Computed values

| Formula | Symmetry | System | Method | Result | experimental value |
|---|---|---|---|---|---|
| Rb2TeO3 | P-3 | - | HSE06 | theoretical VBM–CBM gap 4.77 eV | - |
| SrAu4Zn6 intermetallic | P-6m2 | - | the Boltzmann equation for a metal (on r2SCAN's electron-phonon coupling, with PBEsol's spin-orbit correction) | r2SCAN electron mean free path at room temperature, including any spin-orbit correction 6.1 nm; resistivity due to electron-phonon scattering at room temperature 24.05 μΩ cm; r2SCAN resistivity of a square wire of width 8 nm at room temperature, including any spin-orbit correction 23.6 μΩ cm; r2SCAN Drude scattering time τ of electrons at room temperature, including any SOC correction 7.4 fs; ρ_max/ρ_min over directions (r2SCAN, SOC-corrected where applicable) 2.15; lowest principal value of ρe-ph at room temperature from r2SCAN with any correction for spin-orbit interaction 15.49 μΩ cm | - |
| Ti2V4O9 (titanium vanadium oxide) | P-3c1 | - | r2SCAN+U | shear elastic modulus 96 GPa; E-modulus 250 GPa | - |
| Ca2BiF (calcium bismuth fluoride) | P2_1/c | - | G0W0 with spin-orbit coupling | theoretical VBM–CBM gap 1.56 eV | - |
| CaCu4In | F-43m | - | r²SCAN | heat of formation -0.19 eV per atom | - |
| Rb2Cd3O4 | Cm | - | r²SCAN | net spin moment 0.00 μB/atom | - |
| Hf3TiN2 (hafnium titanium nitride) | Amm2 | - | r²SCAN | volume per atom 14.6 Å³/atom | - |
| RuAl2 | I4/mmm | - | HSE06 with spin-orbit coupling | theoretical VBM–CBM gap 0.46 eV | RuAl2 (Fddd): band gap 0.3 eV (polycrystal, 95% dense, Arrhenius fit of resistivity above 500 K) |
| Hf6NiSn2 intermetallic | P-62m | (11-21) face, spin polarisation off | r²SCAN | γ_surf 1.82 J/m² | - |
| Y3Zr2Sb3 (yttrium zirconium antimonide) | P6_3/mcm | - | the Boltzmann equation for a metal (on r2SCAN's electron-phonon coupling, with PBEsol's spin-orbit correction) | r2SCAN electron mean free path at room temperature, including any spin-orbit correction 8.2 nm; r2SCAN electron-phonon resistivity at room temperature, SOC-corrected where applicable 31.39 μΩ cm; r2SCAN resistivity of a square wire of width 8 nm at room temperature, including any spin-orbit correction 31.5 μΩ cm; r2SCAN Drude scattering time τ of electrons at room temperature, including any SOC correction 17.2 fs; ratio of the resistivity along the least conductive direction to that along the most conductive 1.71; ρph(300 K) along the most conductive axis 22.72 μΩ cm | - |
| HgCdO2 | C2/m | (100) surface | r²SCAN | γ_surf 0.47 J/m² | - |
| Ba2PdSn6 intermetallic | P-3m1 | - | r²SCAN | volume per atom 29.2 Å³/atom | - |
| Gd3InO6 (gadolinium indium oxide) | Ia-3 | - | r2SCAN+rVV10 | calculated density 7.57 g/cm³; energy relative to the most stable decomposition products 44 meV atom⁻¹; cohesive energy 6.51 eV per atom | - |
| GaMoO3 (gallium molybdenum oxide) | C2/c | - | r2SCAN+U | Λ50 (r2SCAN+U phonon BTE, 300 K) 106.4 nm; relative weight of four-phonon processes in the scattering of heat-conducting phonons at room temperature (r2SCAN+U Boltzmann transport) 9.6 %; relative increase in r²SCAN+U κph at room temperature with isotope scattering switched off 1.59 % | - |
| OsTe2 | Pnnm | - | r²SCAN | bulk modulus B 130 GPa | - |
| Cu2SO4 | Fddd | - | r2SCAN+rVV10 | shear elastic modulus 24 GPa; E-modulus 66 GPa | - |